First-principles data

## Cu2Se2SiTe2Zn (space group C2)
LDA results
mean atomic volume: 22.9 Å^3/atom

## F6NiRb2 (space group Fm-3m)
r²SCAN results
mean atomic volume: 16.4 Å^3/atom
observed: volume = 16.83 Å³/atom (diffraction)

## CdZn2S3 (space group P31m)
Stillinger-Weber (force field) results
mean atomic volume: 21.4 Å^3/atom

## Sb (space group C2/m)
rVV10 results
mean atomic volume: 33.2 Å^3/atom
observed: Sb (R-3m): volume = 30.20 Å³/atom (diffraction)

## GaMgPt6 (space group P4/mmm)
OFR2 results
mean atomic volume: 14.9 Å^3/atom

## Ta2TiW3 (space group Amm2)
EAM (force field) results
mean atomic volume: 16.8 Å^3/atom

## A15 GaV3 (space group Pm-3n)
HSE results
mean atomic volume: 13.3 Å^3/atom

## cubic BaO3Sn (space group Pm-3m)
r²SCAN results
mean atomic volume: 14.1 Å^3/atom
observed: volume = 13.87 Å³/atom (diffraction)

## Mg2ZnTe3 (space group Cc)
r²SCAN results
mean atomic volume: 32.0 Å^3/atom

## orthorhombic PtSi (space group Pnma)
r²SCAN results
mean atomic volume: 15.1 Å^3/atom
observed: volume = 14.79 Å³/atom (diffraction)

## Cu5Mg (space group Cmmm)
r²SCAN results
mean atomic volume: 12.4 Å^3/atom

## GaInLa2O6 (space group R-3)
LDA results
mean atomic volume: 12.4 Å^3/atom

## BaAu3 (space group R-3m)
PET-OMat-S (machine-learned potential) results
mean atomic volume: 27.0 Å^3/atom

## VAuAl (space group P63/mmc)
HSE results
remark: not the ground state
mean atomic volume: 16.0 Å^3/atom

## Cd4HgSe5 (space group R3m), at 8 GPa
Stillinger-Weber (force field) results
mean atomic volume: 24.5 Å^3/atom

## Al2As3In3P2 (space group R3m)
optB88-vdW results
mean atomic volume: 26.0 Å^3/atom

## ZrGa2-type Al2Ti, (100) in-plane biaxial strain of -1%
HSE03 results
mean atomic volume: 15.5 Å^3/atom
observed: unstrained Al2Ti (Cmmm): volume = 16.09 Å³/atom (diffraction)

## GeS2 (space group I-42d), under an applied pressure of 4 GPa
GGA-PBEsol results
mean atomic volume: 20.1 Å^3/atom
observed: GeS2 (I-42d) at ambient pressure: volume = 22.88 Å³/atom (diffraction)

## Cl3MgRb (space group Pm-3m), (110) in-plane biaxial strain of -0.5%
PBEsol+D3 results
mean atomic volume: 24.1 Å^3/atom
observed: unstrained Cl3MgRb (P63/mmc): volume = 25.54 Å³/atom (diffraction)

## Bi2GeK2Sn (space group P3m1)
HSE results
mean atomic volume: 36.6 Å^3/atom

## Au2Ag2In (space group C2/m)
r²SCAN results
mean atomic volume: 18.2 Å^3/atom

## CaCsI4Rb (space group I4mm)
r²SCAN results
mean atomic volume: 50.6 Å^3/atom

## B5N3PAs (space group Imm2), at 6 GPa
GGA-PBEsol results
mean atomic volume: 8.1 Å^3/atom

## Br4InK3 (space group I4/mmm), (001) in-plane biaxial strain of +1.2%
LDA results
mean atomic volume: 33.3 Å^3/atom